Ba2Ag2FeO2Se2 (I4/mmm) was studied in DFT (r2SCAN), where its net magnetic moment equals 0.00 μB/atom.
potassium rhenium arsenide (K2Re3As3) (No. 187) was studied in DFT (PBE), where its net magnetic moment equals 0.00 μB/atom.
Within DFT (r2SCAN), MgCu4As2 (R-3m) is found to have a net magnetic moment of 0.00 μB/atom.
calcium manganese oxide (Ca5Mn4O10) (No. 12) was studied in r2SCAN+U, where its net magnetic moment equals 0.00 μB/atom.
Zr2ReCo3 intermetallic (No. 194) was studied in DFT (r2SCAN), where its net magnetic moment equals 0.00 μB/atom.
VNiPd2 intermetallic (No. 123) was studied in DFT (r2SCAN), where its net magnetic moment equals 0.00 μB/atom.
sodium lithium barium fluoride (NaLiBa2F6) (No. 225) was studied in DFT (PBE), where its net magnetic moment equals 0.00 μB/atom.
copper zinc aluminum telluride (Cu2ZnAl2Te5) (No. 5) was studied in DFT (r2SCAN), where its net magnetic moment equals 0.00 μB/atom.
Ta2B2Sb (No. 127) was studied in DFT (PBE), where its net magnetic moment equals 0.00 μB/atom.
Within r2SCAN+U, NiRuOF6 (Cm) (remark: the magnetic order is undecided) is found to have a net magnetic moment of 0.11 μB/atom.
potassium titanium sulfide (K6Ti2S9) (No. 1) was studied in r2SCAN+rVV10, where its net magnetic moment equals 0.00 μB/atom.
lead difluoride (PbF2) (No. 136) was studied in DFT (PBE), where its net magnetic moment equals 0.00 μB/atom.
Ca2Pt3Ga intermetallic (No. 166) was studied in rev-vdW-DF2, where its net magnetic moment equals 0.00 μB/atom.
Within r2SCAN+rVV10, Pb7As6O21Cl2 (No. 176) is found to have a net magnetic moment of 0.00 μB/atom.
Fe2NiAl intermetallic (No. 131) was studied in DFT (PBE), where its net magnetic moment equals 1.15 μB/atom. As measured, Fe2NiAl (inverse Heusler, Hg2CuTi type, F-43m) has a saturation moment per atom of 1.115 μB (SQUID magnetometry).
LiSrSeI (P63mc) was studied in DFT (PBE), where its net magnetic moment equals 0.00 μB/atom.
Within DFT (r2SCAN), lithium technetium nitride (LiTcN2) (No. 194) is found to have a net magnetic moment of 0.00 μB/atom.
Within DFT (r2SCAN), thallium molybdenum selenide (TlMo6Se8) (No. 148) is found to have a net magnetic moment of 0.00 μB/atom.
Within DFT (PBE), sodium nickel telluride (Na2NiTe) (No. 63) is found to have a net magnetic moment of 0.00 μB/atom.
gallium titanium tantalum oxide (GaTi2TaO8) (No. 47) was studied in DFT (r2SCAN), where its net magnetic moment equals 0.00 μB/atom.
Within r2SCAN+U, cobalt iron hafnium oxide (CoFe2HfO6) (No. 146) is found to have a net magnetic moment of 0.70 μB/atom.
Eu2MgSiO6 (Fm-3m) was studied in DFT (PBE), where its net magnetic moment equals 1.20 μB/atom.
Within r2SCAN+U, lithium actinium iron oxide (LiAc2FeO6) (No. 225) is found to have a net magnetic moment of 0.00 μB/atom.
orthorhombic barium vanadium trisulfide (No. 36) was studied in DFT (PBE), where its net magnetic moment equals 0.13 μB/atom.
RhGa3 intermetallic (No. 63) was studied in DFT (PBE), where its net magnetic moment equals 0.00 μB/atom.
Within DFT (PBE), CsCl-type LaZn is found to have a net magnetic moment of 0.00 μB/atom.
Li6CoCl8 Suzuki phase was studied in r2SCAN+U, where its net magnetic moment equals 0.00 μB/atom.
rubidium molybdenum fluoride (RbMo2F7) (No. 139) was studied in r2SCAN+U, where its net magnetic moment equals 0.00 μB/atom.
Cu2GeSe2S (No. 44) was studied in r2SCAN+rVV10, where its net magnetic moment equals 0.00 μB/atom.
Within r2SCAN+U, CuNi(BO3)F (No. 33) (remark: the magnetic order is undecided) is found to have a net magnetic moment of 0.14 μB/atom.
iron fluoride (Fe2F7) (No. 74) was studied in DFT (PBE), where its net magnetic moment equals 0.11 μB/atom.
Within HSE06+D3, NaSbTeSe (Pm) is found to have a net magnetic moment of 0.00 μB/atom.